crystal, symmetry, theory, E_f [eV/atom], measured
ErInSnCl6, "P312, trigonal", r2SCAN+rVV10, -1.79, -
NaAgBiCl5, "C2/c, monoclinic", r2SCAN+rVV10, -1.27, -
C17H19ClN2Ti, "P-1, triclinic", r2SCAN+rVV10, -0.17, -
GdRh3C, "Pm-3m, cubic", r2SCAN, -0.50, -
LaGaBi2, "P21/m, monoclinic", r2SCAN+rVV10, -0.56, -
silver dimolybdate, "P-1, triclinic", r2SCAN, -1.60, -
Rb3Pu2TiSe6, "C2/m, monoclinic", r2SCAN+rVV10, -1.66, -
Y4BSeS2, I-4m2, r2SCAN, -1.78, -
Fr2MgSe2, "Ibam, orthorhombic", r2SCAN+rVV10, -1.44, -
C8H13F2N3O3S, "P21, monoclinic", r2SCAN+rVV10, -0.50, -
Rb4NaAt5, "R-3m, rhombohedral", r2SCAN+rVV10, -1.45, -
Ba3Pd3Au, C2/m, r2SCAN, -0.62, -
FePd2Au2, "I4/mmm, tetragonal", r2SCAN, -0.13, -
CoSi, Pnma, r2SCAN, -0.43, "CoSi (P213): formation enthalpy = -95 kJ/mol (give or take 0.021, at 298 K, by Knudsen effusion mass spectrometry)"
BaInF5, "Immm, orthorhombic", r2SCAN, -3.37, -
NbRhIr4, "Cmmm, orthorhombic", r2SCAN, -0.40, -
Ag2IrBr4F2, C2/m, r2SCAN+rVV10, -0.68, -
GaAl7, "Fm-3m, cubic", r2SCAN, 0.03, -
SiNCl, Pca21, r2SCAN+rVV10, -1.42, -
Ti3VMo, C2/m, r2SCAN, 0.00, -
Cs2Tl3Sb, "C2/c, monoclinic", r2SCAN, -0.30, -
CuTcO4Br, "C2/m, monoclinic", r2SCAN+U, -1.15, -
Cs2MgNp2S6, "C2/m, monoclinic", r2SCAN+rVV10, -1.76, -
Ru6GaAl5, Immm, r2SCAN, -0.65, -
FeNi14Pd, "Amm2, orthorhombic", r2SCAN, 0.01, -
Sc2Mn3Al, "C2, monoclinic", r2SCAN, -0.26, -
NiSnGe, "F-43m, cubic", r2SCAN, -0.09, -
Ag5Au6Bi, "Immm, orthorhombic", r2SCAN, -0.02, -
Ba2RhPt3Ga4, P-4m2, r2SCAN, -0.84, -
BaAuGa2Sn, Imm2, r2SCAN, -0.58, -
ScTa2Fe3, "P4/mmm, tetragonal", r2SCAN, -0.04, -
NiPtO4, I41md, r2SCAN+U, -0.74, -